* NiAgCu2 intermetallic (I4/mmm), (100) facet, t_film = 3.7 Å: HSE06 (remark: doubtful) work function φ 4.4 eV
* Mo4WS4Se6, As at the S position (site 4 of 4) in a sheet, 25% As doping: HISS (remark: doubtful: the run may have ended in a false, metastable or unconverged electronic or spin state) computed max. energy gap near EF 1.062 eV, total spin magnetic moment of the cell 0.500 μB, maximum spin magnetic moment on a single atom 0.130 μB
* Hf6AgSb2 (hafnium silver antimonide) (P-62m), (10-10) facet, t_film = 6.7 Å: r2SCAN ⟨dNN⟩ 2.877 Å, slab thickness between the outermost nuclei 4.805 Å, separation of the closest pair of atoms 2.749 Å
* WMo2CrN4 (tungsten molybdenum chromium nitride) (P-6m2), neutral W vacancy, 32 atoms per supercell: PBEsol near-Fermi-level density of states (DOS, window half-width ≈ 0.4 eV) 0.498 states/eV per atom
* Bi2TeO5 (Aem2), Ga substituting for Te, 1 in 4: N12-SX computed max. energy gap near EF 2.679 eV, computed energy gap between occupied and unoccupied states 0.891 eV, total spin magnetic moment of the cell 1 μB, maximum spin magnetic moment on a single atom 0.209 μB; vs experiment: undoped Bi2TeO5 (Aem2): band gap 3.21 eV
* Ca4AuAgN2 (calcium gold silver nitride) (Pm), neutral Ag vacancy, 32 atoms per supercell: sX-LDA (remark: doubtful) total spin magnetic moment of the cell 0.500 μB, maximum spin magnetic moment on a single atom 0.016 μB
* Al6PAs4Sb (Pm), Se at the Sb position, site fraction 1/4: HSE06 computed max. energy gap near EF 1.800 eV, computed energy gap between occupied and unoccupied states 0.000 eV
* SrMgPd4Sn2 (R-3m): HSE12s computed bandgap energy 0.0 eV
* AgNiTe2 (R-3m), neutral O interstitial, 28-atom cell, from the pure elements: LDA (remark: doubtful: it includes the strain energy of another functional's geometry) formation enthalpy -1.6 eV
* Al4Ga4ON7 (R3m), intermediate pair: SCAN+rVV10 (remark: doubtful: it includes the strain energy of another functional's geometry) pair interaction energy E_int (negative values indicate attraction) 0.340 eV
* Ag5Se (silver selenide) (P-62m), (10-10) facet, t_film = 13.1 Å: r2SCAN work function φ 5.0 eV
* Sr2CaAu intermetallic (Cmcm), Na at the Ca position, site fraction 1/6: vdW-DF-cx near-Fermi-level density of states (DOS, window half-width ≈ 0.4 eV) 0.838 states/eV per atom
* MgBe2S3 (magnesium beryllium sulfide) (Cc), (010) facet, t_film = 10.9 Å: PBEsol+D3(BJ) ionization energy 6.1 eV
* AlGa2PSb2 (I-4m2), neutral Sb on the Ga site, 30 atoms per supercell: r2SCAN average displacement of first-nearest-neighbor atoms away from the defect site 0.223 Å, maximum atomic displacement in the host lattice 0.420 Å
* HfNbSn2S8, neutral Sn vacancy (site 2 of 2) in a sheet, 36-atom cell: SOGGA (remark: doubtful) work function φ 6.2 eV
* TaP (tantalum phosphide) (I41md), (100) facet, t_film = 9.9 Å: HSE06 computed bandgap energy 0.0 eV; vs experiment: bulk TaP (I41md): band gap 0 eV (metallic, no gap)